DFT results

crystal; space group; case; measured; functional; remark; highest zone-center phonon frequency [cm-1]
cubic double perovskite strontium aluminum tantalate; -; -; -; PBEsol; without LO-TO splitting; 863
ordered Ta0.5Nb0.5WMo4; P-1; biaxially strained by +2.4% in the (100) plane; -; PBEsol; without LO-TO splitting; 266
tetragonal strontium carbide; I4/mmm; biaxially strained by +1% in the (100) plane; unstrained SrC2 (I4/mmm): highest zone-centre phonon = 1847 cm⁻¹ (powder, Raman); PBEsol; without LO-TO splitting; 1853
NiPdIn2; P4/mmm; under +6.75% shear between [001] and [100]; -; HSE06; without LO-TO splitting; 207
RhAlMo2; P4/mmm; -; -; PBEsol; without LO-TO splitting; 324
scandium(III) sulfide (Sc2S3); C2/m; -; -; LDA; without LO-TO splitting; 386
copper(I) tetrachloroaluminate (CuAlCl4); I-4; -; -; r²SCAN; without LO-TO splitting; 475
SnZnBeSiP4; I-4; keeping the BeCdSnSiP4 lattice; -; PBEsol; without LO-TO splitting; 497